Computed values

Measurements on Si (Fd-3m) find a volume of 20.02 Å³/atom (298 K, diffraction). diamond cubic Si [Fd-3m] was studied in PET-OMAD-S (machine-learned potential), where its volume per atom equals 20.1 Å³ per atom.

Within LDA, trigonal Al2NP [P3m1] is found to have a volume per atom of 14.6 Å³ per atom.

Within EAM (force field), trigonal TiMoAl intermetallic [P3m1] is found to have a volume per atom of 17.4 Å³ per atom.

Experimentally, GaN (P63mc) has a volume of 11.52 Å³/atom (diffraction). rocksalt GaN [Fm-3m] was studied in PET-OMAD-S+D3(BJ) (machine-learned potential), where its volume per atom equals 9.2 Å³ per atom.

Measurements on SnO2 (P42/mnm) find a volume of 11.91 Å³/atom (diffraction). Within LDA, trigonal SnO2 (tin oxide) [P-3m1] is found to have a volume per atom of 12.6 Å³ per atom.

trigonal CrSSe [P3m1] (-3% biaxial strain in the (0001) plane) was studied in rev-vdW-DF2, where its volume per atom equals 17.9 Å³ per atom.

When unstrained AlN (P63mc) is measured, the volume is 10.43 Å³/atom (diffraction). Within PBE, wurtzite AlN (+2% uniaxial strain along [11-20]) is found to have a volume per atom of 10.7 Å³ per atom.

In the lab, unstrained MnS (F-43m) shows a volume of 21.95 Å³/atom (diffraction). Within PET-OMat-S (machine-learned potential), hexagonal MnS (manganese sulfide) [P6_3/mmc] (-2.4% uniaxial strain along [11-20]) is found to have a volume per atom of 14.9 Å³ per atom.